First-principles data

Ti<sub>3</sub>FeIr<sub>2</sub> [P4/mmm]
functional: v2-sregTM
electronic DOS in a window of about ±0.4 eV centered on the Fermi energy: 0.771 states/eV per atom

IrRhZnAl [F-43m], (110) surface, 8.4 Å film
functional: HSE06
electron work function: 4.76 eV

TiV<sub>5</sub>W<sub>6</sub> [Immm]
functional: HSE06
electronic DOS in a window of about ±0.4 eV centered on the Fermi energy: 0.803 states/eV per atom

rhombohedral SrUO<sub>4</sub>, (11-20) facet, 7.8 Å thin film
functional: r2SCAN
surface formation energy: 0.89 J m-2

PdTl<sub>2</sub>F<sub>6</sub> [P-3m1]
functional: SevenNet-l3i5 (machine-learned potential)
remark: without LO-TO splitting
maximum zone-center phonon frequency (no LO-TO splitting): 533 cm^-1

PdNi3Au3In3 [P3m1]
functional: r2SCAN+rVV10
electronic DOS in a window of about ±0.4 eV centered on the Fermi energy: 0.513 states/eV per atom

beta-TcCl<sub>3</sub>
functional: r2SCAN+D3(BJ)
volume: 21.5 Å³/atom
measured: volume = 21.35 Å³/atom (100 K, diffraction)

ordered Cs<sub>0.75</sub>Na<sub>0.25</sub>Pb [Cm]
functional: r2SCAN
lattice constant a: 14.90 Å
b: 22.32 Å
cell length c: 9.518 Å